Calculated properties

LaAgO3 in Ama2, keeping the LaCuO3 lattice | DFT-r2SCAN (remark: doubtful: two programs disagree under PBEsol) | calculated band gap: 1.66 eV
MoV2 in I4_1/amd | HISS | calculated band gap: 0.00 eV
CoAl7 in P2/m | HSEsol+SOC | calculated band gap: 0.00 eV
Rb2SiF2Cl4 in C2/m | DFT-HSE06 | calculated band gap: 5.96 eV
Cr (elemental chromium) in Im-3m | r2SCAN+rVV10 | calculated band gap: 0.00 eV [measured: band gap = 0 eV (a metal, no gap)]
CuAu2BiSe4 in I-42m | DFT-HSE06 | calculated band gap: 0.00 eV
MgZnS2 in Cm | DFT-PBEsol | calculated band gap: 2.61 eV
Ag3CuAl4 in P4/mmm | TM | calculated band gap: 0.00 eV
cubic boron monoarsenide, uniaxial [110] strain of +0.8% | DFT-PBEsol | calculated band gap: 1.00 eV [measured: unstrained BAs (zincblende, F-43m): band gap = 1.82 eV]
Rb2LiSb in F-43m | DD-RSH-CAM | calculated band gap: 1.72 eV
PdPt2Sb2 in R-3m | MS1 | calculated band gap: 0.00 eV
Na2ClBr in P4/mmm | r2SCANh | calculated band gap: 6.12 eV
Ta3V in Cmcm | HISS | calculated band gap: 0.00 eV
GaS (gallium monosulfide) in R-3m, +3.38% shear, axes [1-100] and [0001] | r2SCAN+D3(BJ) | calculated band gap: 1.96 eV [measured: GaS (3-layer polytype, R-3m): band gap = 2.55 eV (film, room-temperature photoluminescence)]
GaAl3N4 in C2/m, biaxial ε_∥ = -3%, (001) plane | DFT-HSE06 | calculated band gap: 4.55 eV [measured: Al0.75Ga0.25N (alloy, wurtzite, P63mc): band gap = 5.25 eV (film, 300 K, deep-UV photoluminescence)]
Sc4PAsBi2 in P2/m, pressure: 1 GPa | DFT-HSE06 | calculated band gap: 0.00 eV
Cu3VS3Se in R3m | DSH | calculated band gap: 2.60 eV
Ba2LaTaO6 in C2/m | DFT (LDA) | calculated band gap: 3.55 eV
Zr2Ni2Ga in Cmmm, on the lattice of Ti2Ni2Ga | DFT-PBEsol | calculated band gap: 0.00 eV
CaGa2SiN4 in I-42m, pressure: 12 GPa | DFT-PBEsol | calculated band gap: 2.23 eV
ZnIn2SnN4 in Pmm2 | DFT-PBEsol | calculated band gap: 0.00 eV
LaLuCu2O2Se2 in P4mm, keeping the LaLuCu2O2Te2 lattice | DFT-r2SCAN | calculated band gap: 0.93 eV
InGaAl3P5 in Imm2, biaxial ε_∥ = +1%, (001) plane | DFT-r2SCAN | calculated band gap: 1.84 eV
CdCuSi in F-43m | r2SCAN+D3(BJ) | calculated band gap: 0.00 eV
BiSb3STe5 in Pm | HSE06+D3(BJ) | calculated band gap: 0.52 eV
Zn4S3Te in Cm | GW (G0W0 from r2SCAN) | calculated band gap: 2.20 eV
BaCu2GeS4 in P3_121, pressure: 1 GPa | r2SCAN-L | calculated band gap: 1.33 eV [measured: BaCu2GeS4 (P3121) at ambient pressure: band gap = 2.49 eV (UV-vis diffuse reflectance)]
Sn2GeSi in Pmm2, uniaxially strained by -2.25% along [010], zero transverse strain | BLYP | calculated band gap: 0.00 eV
KNaAu2Se2 in Amm2 | DFT-HSE06 | calculated band gap: 2.53 eV
ramsdellite titanium(IV) oxide in Pnma, pressure: 5 GPa | DFT-HSE06 | calculated band gap: 4.23 eV [measured: TiO2 (phase not stated) at ambient pressure: band gap = 3.2 eV]
AlBP2 in P-4m2, pressure: 8 GPa | DFT-HSE06 | calculated band gap: 1.20 eV
MgWRh2 in P4/mmm | DFT-HSE06 | calculated band gap: 0.00 eV